First-principles data

r²SCAN predicts that AgNaSe (I4/mmm) has a direction-averaged hole mass mh (harmonic mean) of 0.963 m_0.
GGA-PBEsol gives TaNbN2 (P321) (-0.75% uniaxial strain along [1-100]) a volume of 11.2 A^3/atom.
SCAN gives Zn₂SnSeTe₂ (Cm) a theoretical smallest direct gap of 0.889 eV.
LDA gives ordered Hg₀.₅Zn₀.₅Se (P6₃mc) an elastic modulus C44 of 18.73 GPa, a Poisson's ratio (Voigt–Reuss–Hill average) of 0.351, a polycrystalline longitudinal sound velocity of 3.548 km s⁻¹, a S-wave velocity of the polycrystalline material of 1.699 km s⁻¹ and an elastic-constant Debye temperature TD of 194.9 K.
LDA gives BaAu2 (P6/mmm) (remark: doubtful) a density of states within about 0.2 eV of the Fermi energy of 0.327 states/eV per atom.
GGA-PBE gives NiCo₂V₃Si₃ (P3m1) (uniaxial strain ∥ [11̄00]: +1.6%) a theoretical band-gap energy of 0.00 eV.
PW91 predicts that InSbOF₅ (C2/m) (remark: doubtful) has a direction-averaged hole mass mh (harmonic mean) of 2.027 m_0.
GGA-PBE gives FeNi (C2/m) a magnetic moment of 1.58 μB/atom. In experiments on Fe0.5Ni0.5 (alloy, Fm-3m), the saturation moment per atom is 1.65 μB (magnetisation).